Task: estimate the evGW0@r²SCAN result for Ag₂ZnO₂ (space group #72).
Answer: calculated lowest direct band-gap energy E_dir 1.936 eV

Task: estimate the hybrid DFT (HSE06) result for chalcopyrite zinc silicon nitride (under 10 GPa pressure).
Answer: calculated lowest direct band-gap energy E_dir 4.830 eV

Task: estimate the r²SCANh result for CaZrO₃ (calcium zirconium oxide) (space group #161).
Answer: calculated band gap Eg 5.9 eV

Task: estimate the DFT (r2SCAN) result for Sn₅GeSi₃C (space group #8).
Answer: electronic density of states near the Fermi level (within about 0.2 eV) 0.048 states/eV per atom

Task: estimate the DFT (LDA) result for zircon-type lutetium orthophosphate (space group #141).
Answer: ΔEf -3.3 eV atom⁻¹
Experiment gives it a formation enthalpy of -1956 kJ/mol (powder, 298.15 K, oxide-melt solution calorimetry).

Task: estimate the hybrid DFT (HSE06) result for Hf₂C (space group #162) (remark: without LO-TO splitting).
Answer: maximum zone-center phonon frequency (no LO-TO splitting) 567 1/cm

Task: estimate the DD-r²SCANH result for alpha-PbO2-type GeO2 (space group Pbcn) (+1.8% shear strain between [001] and [010]).
Answer: calculated band gap Eg 5.3 eV
Measurements on unstrained GeO2 (rutile, P42/mnm) find a band gap of 4.68 eV.

Q: What does SevenNet-l3i5 (machine-learned potential) give for V₄GaGe (space group #123) ((001) biaxial strain, ε = +1%)?
A: The lowest ω_opt(Γ) (< 0 if imaginary) is 105.4 1/cm.